{"formula": "ZnVO3", "sg": "Cmcm", "xc": "DFT (LDA)", "magnetic moment per atom [μ_B/atom]": 0.20}
{"formula": "Heusler FeCo2Ge", "sg": "Fm-3m", "case": "-1.2% uniaxial strain along [110]", "xc": "DFT-HSE06", "magnetic moment per atom [μ_B/atom]": 1.50, "measured": "unstrained FeCo2Ge (Fm-3m): saturation moment per atom = 1.42 μB (polycrystal, saturation magnetisation at 5 K)"}
{"formula": "V2ZrS5Te", "sg": "P3m1", "case": "constrained to the V2MoS5Te lattice", "xc": "SOGGA", "magnetic moment per atom [μ_B/atom]": 0.16}
{"formula": "Heusler NbCo2Al", "sg": "Fm-3m", "case": "+4.5% shear strain between [001] and [110]", "xc": "DFT-r2SCAN", "magnetic moment per atom [μ_B/atom]": 0.50, "measured": "unstrained NbCo2Al (L2_1, Fm-3m): saturation moment per atom = 0.338 μB"}
{"formula": "Cs2KMoBrF5", "sg": "I4mm", "case": "(001)-plane biaxial strain: -3%", "xc": "DFT-PBEsol", "magnetic moment per atom [μ_B/atom]": 0.30}
{"formula": "Co3GeAl2", "sg": "P4/mmm", "xc": "PBEsol+SOC", "magnetic moment per atom [μ_B/atom]": 0.22}
{"formula": "TiV3Ru4", "sg": "Im-3m", "xc": "r2SCAN+SOC", "magnetic moment per atom [μ_B/atom]": 0.30}
{"formula": "Co4Rh", "sg": "I4/m", "case": "+2% biaxial strain in the (001) plane", "xc": "DFT-HSE06", "magnetic moment per atom [μ_B/atom]": 1.77}
{"formula": "Co2Al2GaSi", "sg": "Imma", "xc": "DFT (LDA)", "magnetic moment per atom [μ_B/atom]": 0.00}
{"formula": "gamma′-Ni3Al", "sg": "Pm-3m", "xc": "r2SCAN+rVV10", "magnetic moment per atom [μ_B/atom]": 0.22, "measured": "saturation moment per atom = 0.0575 μB (L12)"}
{"formula": "ordered CoPt4Zn0.5Cd0.5", "sg": "I4/mmm", "case": "under an applied pressure of 15 GPa", "xc": "DFT-HSE06", "magnetic moment per atom [μ_B/atom]": 0.45}
{"formula": "Sr2ScRuO6", "sg": "Fm-3m", "case": "on the lattice of Ba2ScRuO6", "xc": "DFT-r2SCAN", "magnetic moment per atom [μ_B/atom]": 0.30}